Calculated properties

Sr2AlBiO6 (I4/m), (100) surface, 11.1 Å film
functional: HISS
ionization potential: 7.18 eV

La2AgCu3As4 (P-4m2)
functional: r2SCAN
lattice constant a: 4.422 Å
lattice constant c: 9.872 Å

AuI7Pb2 (P-1), (100) surface, 17.3 Å thick
functional: HISS
ionization potential: 6.69 eV

Fe3Co3Pt2Ni2 (P4mm), neutral Fe vacancy (site 2 of 3), 40-atom cell
functional: PBEsol
density of states within about 0.4 eV of the Fermi level: 1.010 states/eV per atom
spin polarisation near the Fermi level: -43.19 %
net spin moment of the cell: 58.5 μB
largest spin moment on one atom: 2.800 μB

CInY2Zr (P4/mmm), cadmium at the indium position, 1-in-6 replacement
functional: r2SCAN
lattice constant a: 4.881 Å
lattice constant c: 4.626 Å
mean distance from the doped site to its 12 nearest neighbours: 3.386 Å
change in volume per atom: 0.103 %

GaAlNAs (Pmn21)
functional: HSE06
remark: doubtful: it includes the strain energy of another functional's geometry
formation energy: -0.62 eV/atom

Hf8Co4SnSb3 (Cm)
functional: PBEsol
formation energy: -0.49 eV/atom

GaAlTe3 (Cc), (010) surface, 18.9 Å film
functional: PET-OMat-S (machine-learned potential)
surface energy: 0.26 J/m2

Se4SnTa2 (Imm2), (100) surface, 8.5 Å thick
functional: vdW-DF2
remark: doubtful: it includes the strain energy of another functional's geometry
surface energy: 0.50 J/m2

Sc5SbTe4 (I4/m), neutral C interstitial, 30-atom cell, from the pure elements
functional: SCAN+rVV10
remark: doubtful: it includes the strain energy of another functional's geometry
formation energy: 1.54 eV

ordered Mg0.4Cd0.2Zn0.4O (Imm2), mercury at the zinc position (site 1 of 2), 1-in-10 replacement
functional: r2SCAN
substitution energy: 2.84 eV

ordered Li2S0.5Se0.5 (P4/mmm), neutral sulfur vacancy, 48 atoms per supercell, pure elements as reference
functional: optB88-vdW
remark: doubtful: it includes the strain energy of another functional's geometry
formation energy: 5.24 eV

Bi3S2SbTe4 (Pm), nanosheet, number of layers: 2
functional: HSE06+D3
remark: doubtful
ionization potential: 4.97 eV

MnSe4Y2 (I41/amd), iron at the manganese position, 1-in-4 replacement
functional: HISS
remark: doubtful
calculated widest gap near the Fermi level: 1.995 eV
calculated gap between filled and empty levels: 1.995 eV

1T-PtS2 (P-3m1)
functional: rVV10
elastic constant C44: 27.57 GPa
Poisson's ratio (Hill average): 0.225

C2Hf2Ti (C2/m), (001) surface, 5.9 Å thick
functional: HSE06
calculated band gap: 0.00 eV

CuO8P2Sr2 (C2/m)
functional: r2SCAN
remark: not the ground state
lattice constant a: 11.54 Å
lattice constant b: 5.081 Å
lattice constant c: 6.577 Å
experiment: a = 11.496, b = 5.069, c = 6.566 Å (monoclinic, powder X-ray diffraction, on the paper's own axes)

Ni2TeSe3 (R-3m)
functional: r2SCAN+rVV10
density of states within about 0.4 eV of the Fermi level: 0.497 states/eV per atom

Pt3Al (P4/mbm), Ca substituting for Pt (site 3 of 3), 1 in 24
functional: HSE06
remark: doubtful: a label or description may not fit the structure that was computed
density of states within about 0.4 eV of the Fermi level: 0.364 states/eV per atom

ordered Na0.5Li0.5O (P63/mmc), (11-20) surface, 4.9 Å thick
functional: WC
electron affinity: 1.58 eV

F6PdSr (R-3), neutral strontium self-interstitial, periodic cell with 32 atoms
functional: r2SCAN+rVV10
net spin moment of the cell: 2 μB
largest spin moment on one atom: 1.447 μB

Hg2Mg4SSe5 (Cm)
functional: PET-OMAD-S (machine-learned potential)
bulk modulus: 48 GPa

AlK2NaP2 (Ibam), cesium at the potassium position, 1-in-8 replacement
functional: r2SCAN
lattice constant a: 6.636 Å
lattice constant b: 14.81 Å
lattice constant c: 6.295 Å
mean distance from the doped site to its 14 nearest neighbours: 3.683 Å
change in volume per atom: 2.387 %

MgPb2SSe2 (Imm2), (010) surface, 11.8 Å thick
functional: HISS
calculated smallest direct gap: 2.054 eV